Calculated properties

r²SCAN predicts that tetragonal MnRu2O6(103) surface [P42/mnm] has a surface energy of 1.66 J/m².
r²SCAN predicts that Cr5Ge [C2/c] has a net magnetic moment of 0.00 μB per atom.
r²SCAN+rVV10 predicts that La2Zn3P4 [Pmc21] has a density of 5.40 g/cm³, an energy above competing phases of 15 meV/atom, a cohesive energy of 4.05 eV/atom and a states at Fermi level of 0.03 per eV per atom.
r²SCAN predicts that Zn2GeN2 [C2/m] has a volume of 12.2 Å³ per atom.
r²SCAN predicts that cubic Li7CrN4 [P-43m] has a volume of 9.0 Å³ per atom.
r²SCAN predicts that Ti5AlSb2 [I4/mcm] has a bulk modulus of 125 GPa.
r²SCAN+rVV10 gives Bi3GaTe6 [P21/m] a formation energy of -0.28 eV per atom.
r²SCAN+rVV10 gives monoclinic Pt2Se [P21/m] a formation energy of -0.18 eV per atom.
r²SCAN gives Be4AlO4N [P3m1] a shear modulus of 177 GPa and a Young's modulus of 422 GPa.
rev-vdW-DF2 gives S [R-3m] a volume of 23.9 Å³ per atom. When S (Fddd) is measured, the volume is 26.15 Å³/atom (293 K, diffraction).
r²SCAN+rVV10 predicts that GaBAs2 [I-42d] has a formation energy of -0.18 eV per atom.
r²SCAN gives Bi3RuO7 [C2221] a volume of 14.2 Å³ per atom.
r²SCAN gives the (10-11) surface of Ba3Sb2O8 [R-3m] a surface energy of 0.60 J/m².
r²SCAN predicts that trigonal La3O4 [P-3m1] has a density of 6.41 g/cm³, an energy above competing phases of 8 meV/atom, a cohesive energy of 6.81 eV/atom and a states at Fermi level of 0.06 per eV per atom.
r²SCAN predicts that orthorhombic LiZn2FeS4(100) surface [Pmc21] has a surface energy of 0.55 J/m².
r²SCAN predicts that orthorhombic RuAl2Ge [Cmcm] (spin-paired calculation) has a density of 6.13 g/cm³, a cohesive energy of 4.71 eV/atom and a states at Fermi level of 0.248 per eV per atom.
PBEsol+DMFT at 600 K, paramagnetic gives monoclinic Ti6V6N11 [C2/m] (double counting: following, bands: pbesol, kelvin: 600) a paramagnet's gap by DMFT of 0.0 eV.
r²SCAN gives rhombohedral Co4Ge [R-3m] a formation energy of 0.00 eV per atom.
the learned potential PET-MAD, at its own relaxed structure and not DFT's gives orthorhombic RuSi3As3 [Pbca] a volume in a learned potential, at its own relaxed structure of 19.15 Å³ per atom, a formation energy in a learned potential, at its own relaxed structures of -0.066 eV per atom and an energy above rivals in a learned potential, at its own relaxed structures of 223 meV per atom.
r²SCAN gives MnSc2S4 [Fd-3m] a formation energy of -1.90 eV per atom.
r²SCAN gives tetragonal W4Ge3 [I4/mmm] a net magnetic moment of 0.00 μB per atom.
r²SCAN predicts that trigonal Zn3Mo2N4 [P-3m1] has a formation energy of -0.32 eV per atom.
r²SCAN gives CoSbTe [Pmn21] a computed band gap of 0.00 eV.
r²SCAN gives cubic Sc2ZrRu [Fm-3m] a net magnetic moment of 0.45 μB per atom.
r²SCAN gives cubic ScPd2Ge [Fm-3m] a shear modulus of 12.5 GPa and a Young's modulus of 36.6 GPa.
r²SCAN+rVV10 gives orthorhombic PbAuInO5 [P212121] a volume of 13.8 Å³ per atom.
r²SCAN+rVV10 predicts that orthorhombic Ba5Sb4(112) surface [Cmce] has a surface energy of 0.65 J/m².
r²SCAN+rVV10 gives tetragonal KCrSb [P4/nmm] a net magnetic moment of 1.33 μB per atom.
r²SCAN predicts that tetragonal SrMn3HfN5 [P4/nmm] has a largest atomic moment of 2.82 μB, a magnetisation of 0.24 T, a size of the spin polarisation at Fermi level of 99 % and a lead of parallel spins over the best other order of -120 meV per magnetic atom.
r²SCAN+rVV10 predicts that monoclinic AuGeSe3 [P21/c] has a formation energy of -0.13 eV per atom.
r²SCAN+rVV10 predicts that tetragonal ordered CuTe0.2S0.8 [I4/mmm] has a volume of 15.5 Å³ per atom.
the RPA on formation and cohesion (on r²SCAN's orbitals) gives cubic SrTiO3 (remark: from hcp Ti) a formation energy by the RPA of -3.40 eV per atom. Experimentally, it has a formation enthalpy of -1653 kJ/mol (perovskite, galvanic cell measurements).